[HSE06] α-berlinite (AlPO₄), at 20 GPa: computed E_g^dir = 8.355 eV
[PBEsol] SnSi₂Ge₃ (Imm2), -2% uniaxial strain along [010]: longest Sn–X distance (X = first-shell neighbor) = 2.624 angstrom, average transverse strain = 0.421 %
[r2SCAN] YSc₄InN₆ (C2/m): E_form = -1.77 eV per atom
[PBE] FeNbS4 (P-6m2), spins ferromagnetic: magnetization M = 0.26 μB/atom
[MACE-MPA-0 (machine-learned potential)] Lu₄CoSn₈ (Pmm2), +1% biaxial strain in the (001) plane: volume per atom = 24.4 Å³ per atom
[PET-OMat-S (machine-learned potential)] Ni₄SiGe₃ (Cm), -0.8% uniaxial strain along [100]: strain energy E_s = 0.364 meV per atom, longitudinal stress in uniaxial tension (+) or compression (−) = -1.103 GPa
[r2SCAN] In₂AlP₂As (P3m1), at 3 GPa: cell parameter a = 4.061 angstrom, lattice parameter c = 9.994 angstrom, density = 4.579 g/cm³, mean nearest-neighbour (NN) spacing = 2.447 angstrom, d_min(P–first shell) = 2.332 angstrom, longest P–X distance (X = first-shell neighbor) = 2.531 angstrom
[PET-OMAD-S (machine-learned potential)] B2 ScAl (Pm-3m), +4.5% biaxial strain in the (111) plane, other dimensions held: strain energy E_s = 43.19 meV per atom, mean biaxial stress (tension positive) = 7.397 GPa
[PET-OMAD-S (machine-learned potential)] SnSi7C8 (R3m): elastic modulus C44 = 123.5 GPa
[Stillinger-Weber (force field)] CdHgSTe (R3m), at 1 GPa (remark: without LO-TO splitting): highest optical phonon frequency at Γ = 335 cm-1
[mBJ] ZrSi₄GeN₈ (I4̄), +1.6% biaxial strain in the (001) plane, other dimensions held: computed bandgap = 3.29 eV
[GFN1-xTB (tight binding)] InGa₂As₃ (P6₃mc): elastic modulus C44 = 18.42 GPa, polycrystalline Poisson's ratio ν (Hill average) = 0.319, Vickers hardness (empirical model) = 3.690 GPa, polycrystalline longitudinal sound velocity = 4.127 km/s, polycrystalline shear wave velocity = 2.127 km/s, Debye temperature Θ_D from the average sound velocity = 244.0 K
[optB88-vdW] Ta₃NbS₈ (Pmm2), -1% biaxial strain in the (010) plane (remark: doubtful): electronic DOS in a window of about ±0.4 eV centered on the Fermi energy = 0.623 states/eV per atom
[PBE] MgLa2TiO6 (P21/c), at 6 GPa: harmonic average of the effective mass of holes over crystal directions = 1.156 m_0
[GFN1-xTB (tight binding)] PtZrSSe₃, two-dimensional (2D) nanosheet, +0.75% biaxial strain in its plane: computed bandgap = 0.56 eV
[PBE] Ga5PAs4 (R3m): electron band mass = 0.03 m_0
[LDA] Ge₉Si (R3m): Debye temperature Θ_D from the average sound velocity = 389.7 K
[r2SCAN+D3(BJ)] Yb (Fm3̄m): volume per atom = 37.7 Å³ per atom [measured: Yb (P63/mmc): volume = 41.63 Å³/atom (diffraction)]
[r2SCAN] Ag₆InSn (P4/mmm), -3% biaxial strain in the (001) plane: electronic DOS in a window of about ±0.2 eV centered on the Fermi energy = 0.280 states/eV per atom
[PBEsol] Sc₂YN₃ (P3̄m1), +1% biaxial strain in the (0001) plane, other dimensions held: electronic DOS in a window of about ±0.2 eV centered on the Fermi energy = 0.026 states/eV per atom, strain energy E_s = 3.397 meV per atom, mean biaxial stress (tension positive) = 4.639 GPa
[PBEsol] CoFe (Cmm2): longest Co–X distance (X = first-shell neighbor) = 2.420 angstrom
[SevenNet-0 (machine-learned potential)] AgAuTe (Cmcm): lowest zone-center optical phonon frequency (negative if imaginary) = 12.01 cm-1
[BLYP] hcp Rh: volume per atom = 15.0 Å³ per atom [measured: Rh (Fm-3m): volume = 13.75 Å³/atom (diffraction)]
[PBE] TiSi₂O₆ (C2), -3.6% uniaxial strain along [010], other dimensions held (remark: doubtful): electron band mass = 7.09 m_0